Computed values

According to PET-OMAD-S (machine-learned potential), hexagonal Ta₂W₃N₅ (P6̄m2, no. 187) (biaxially strained by +2.4% in the (0001) plane) has a V/N of 10.6 Å³ per atom.

According to PBEsol, a 2D form of BiSbSeTe₂ (in-plane uniaxial ε = +4.5%, ⊥ shortest lattice translation, other dimensions kept constant) has an E_vac − E_VBM of 5.22 eV.

According to LDA, a sheet of SnI2 (on the lattice of GeI2) has an E_vac − E_VBM of 5.59 eV.

According to PBE, tetragonal YScAlN₃ (I4mm, no. 107) (under an applied pressure of 3 GPa) has an a of 3.249 Å, a unit-cell parameter c of 13.41 Å, a mass per unit volume of 4.759 g/cm³, a ⟨d_NN⟩ of 2.065 Å, a d_min(Y–first shell) of 2.274 Å and a maximum first-shell bond length around yttrium of 2.424 Å.

At the r2SCAN level, tetragonal ordered Hf₀.₇₅Ti₀.₂₅O₂ (I4̄2m, no. 121) (uniaxial [110] strain of -1.2%) shows an average transverse strain of 0.626 %.

According to r2SCAN, orthorhombic BaMgOS (Cmcm, no. 63) has a harmonic average of the effective mass of holes over crystal directions of 0.842 mₑ.

When LiAg2Ge (Fm-3m) is measured, the volume is 15.82 Å³/atom (diffraction). According to PBE, LiAg2Ge (Fm-3m) has a V/N of 16.6 Å³ per atom.

Experimentally, unstrained TaGe2 (CrSi2 type, P6222) has a density of 11.28 g/cm³ (pycnometric). Experimentally, unstrained TaGe2 (hexagonal, P6222) has a = 4.95, c = 6.74 Å. According to r2SCAN, TaGe2 (P6222) (+0.5% uniaxial strain along [0001]) has an a of 4.967 Å, a unit-cell parameter c of 6.777 Å, a mass per unit volume of 11.22 g/cm³, a ⟨d_NN⟩ of 2.669 Å, a d_min(Ge–first shell) of 2.662 Å and a maximum first-shell bond length around germanium of 2.894 Å.

At the PBEsol level, MgFeTe2 (P3m1) shows a formation energy of -0.14 eV per atom.

At the HSE06@PBE level, orthorhombic NaZnHCl₂ (Pmmm, no. 47) shows a calculated band gap of 3.53 eV.

As measured, YTaO4 (phase not stated) has an optical gap of 5.0 eV (luminescence excitation spectrum). At the PBEsol level, YTaO4 (P21) shows a calculated band gap of 3.08 eV.

In experiments on SiC (4H, P63mc), the band gap is 3.23 eV (300 K). According to PBE, SiC (P3m1) has a calculated band gap of 1.74 eV.

At the PET-OMAD-S (machine-learned potential) level, monoclinic Sn₅Si₇ (Cm, no. 8) (biaxially strained by +1% in the (001) plane) shows a strain energy per atom of 1.936 meV atom⁻¹ and a mean in-plane stress (negative in compression) of 1.189 GPa.

At the SCAN level, Sr2RuTaO6 (P4/mmm) (+1.6% biaxial strain in the (001) plane) shows a DOS within ~0.2 eV of E_F of 0.207 states/eV per atom, a DOS spin polarization near E_F of -84.61 % and a maximum spin magnetic moment on a single atom of 0.776 μB.

According to PET-OMAD-S (machine-learned potential), ZnGeN2 (R-3m) (+0.5% biaxial strain in the (10-10) plane) has a lowest q = 0 optical phonon frequency ν_opt (minus sign if imaginary) of 88.40 cm-1.

At the rSCAN level, HfTaN2 (P-6m2) (at 4 GPa) shows a DOS within ~0.2 eV of E_F of 0.310 states/eV per atom and an average band velocity magnitude at E_F of 5.045 10⁵ m/s.

At the PBE+D3(BJ) level, monoclinic Bi₂Sb₄Se₂Te₇ (Cm, no. 8) shows an a of 22.13 Å, a unit cell dimension b of 4.255 Å, a unit-cell parameter c of 10.20 Å, a mass per unit volume of 6.971 g/cm³, a ⟨d_NN⟩ of 2.970 Å and a lattice parameter β (conventional cell) of 103.9 °.

According to PBE, orthorhombic TiCuAl₄ (Cmme, no. 67) has a DOS within ~0.4 eV of E_F of 0.592 states/eV per atom.

According to PBE, Ag2CdIn (Pmm2) has a DOS within ~0.2 eV of E_F of 0.267 states/eV per atom, an average band velocity magnitude at E_F of 11.41 10⁵ m/s, a Hill-averaged shear modulus G_H of 20.37 GPa, a VRH Young's modulus of 55.33 GPa, a ν_H of 0.358 and a longitudinal sound speed in the polycrystalline material of 3.182 km s⁻¹.

According to SevenNet-l3i5 (machine-learned potential), rhombohedral ordered In₀.₂₅Al₀.₇₅As₀.₂₅Sb₀.₇₅ (R3m, no. 160) has a K_0 of 47 GPa.

At the GFN1-xTB (tight binding) level, Si5CGe4 (R3m) (+1% uniaxial strain along [0001]) shows a calculated band gap of 0.00 eV.

As measured, SnS2 (CdI2 type, P-3m1) has a smallest direct gap of 2.88 eV (single crystal, forbidden direct transitions, optical absorption). According to GW (G0W0@PBE), SnS2 (I-42d) has a calculated smallest direct gap of 2.919 eV.

According to PBE, orthorhombic PbGe₇ (Amm2, no. 38) has a lowest q = 0 optical phonon frequency ν_opt (minus sign if imaginary) of 33.09 cm-1.

In the lab, Si (Fd-3m) shows a shear modulus of 63.7 GPa (300 K, sqrt(C44(C11-C12)/2) from single-crystal constants), a Young's modulus of 162 GPa, a Poisson's ratio of 0.27 (single crystal, in (100) plane), a microindentation hardness of 1150 kgf/mm² and a longitudinal speed of sound of 8.43 km/s (approximate). At the r2SCAN level, silicon-III shows a Hill-averaged shear modulus G_H of 75.11 GPa, a VRH Young's modulus of 177.0 GPa, a total energy with respect to the Cmcm structure of 75.88 meV atom⁻¹, a ν_H of 0.178, an empirical Vickers hardness estimate of 11.34 GPa and a longitudinal sound speed in the polycrystalline material of 8.691 km s⁻¹.

According to PBEsol, cubic cesium silver bismuth bromide (Fm3̄m, no. 225) has an effective mass of electrons of 0.28 mₑ.

According to MACE-MPA-0 (machine-learned potential), orthorhombic BaPbSn₂O₆ (Amm2, no. 38) has a V/N of 14.5 Å³ per atom.

According to PBE, orthorhombic HfSnO₄ (Cmmm, no. 65) has a maximum first-shell bond length around hafnium of 2.102 Å.

According to SevenNet-0 (machine-learned potential), Sc2LaAlO6 (R3) has a Hill-averaged shear modulus G_H of 62.75 GPa, a VRH Young's modulus of 165.9 GPa, an elastic constant C11 of 265.7 GPa, an elastic constant C12 of 128.4 GPa, an elastic constant C13 of 98.10 GPa and an elastic constant C33 of 229.0 GPa.

According to r2SCAN+D4, alpha-quartz silica ((0001) biaxial strain, ε_∥ = +3.6%, ε_⊥ = 0) (remark: doubtful) has a harmonic average of the effective mass of holes over crystal directions of 3.401 mₑ.

According to PBE, natrite (sodium carbonate) (biaxially strained by +3% in the (010) plane) (remark: doubtful) has a lowest q = 0 optical phonon frequency ν_opt (minus sign if imaginary) of -90.76 cm-1.

At the r2SCAN+rVV10 level, RuO4 (P-43n) (at 1 GPa) shows an effective mass of electrons of 2.06 mₑ.

At the MACE-MPA-0 (machine-learned potential) level, rhombohedral Ni₃Au₃Sn₂ (R3̄m, no. 166) ((101̄0) biaxial strain, ε_∥ = +3%, ε_⊥ = 0) shows a strain energy per atom of 19.51 meV atom⁻¹ and a mean in-plane stress (negative in compression) of 5.676 GPa.